With DFT-PBE, we obtain for 2H-copper(I) aluminate (remark: without LO-TO splitting) a highest zone-center phonon of 813 cm⁻¹. Experimentally, CuAlO2 (delafossite, R-3m) has a highest zone-centre phonon of 767 cm⁻¹ (powder, Raman spectroscopy).
With DFT (LDA), we obtain for wurtzite aluminium antimonide (P63mc) (-2.25% biaxial strain in the (10-10) plane) (remark: without LO-TO splitting) a highest zone-center phonon of 342 cm⁻¹. In experiments on unstrained AlSb (F-43m), the highest zone-centre phonon is 319 cm⁻¹ (infrared reststrahlen reflectivity).
With PET-OMat-S (machine-learned potential), we obtain for Sn3Zn3As4 (P-42m) (remark: without LO-TO splitting) a highest zone-center phonon of 162 cm⁻¹.
With MACE-MPA-0 (machine-learned potential), we obtain for strontium zirconium tin oxide (Sr2ZrSnO6) (Pmm2) (remark: without LO-TO splitting) a highest zone-center phonon of 734 cm⁻¹.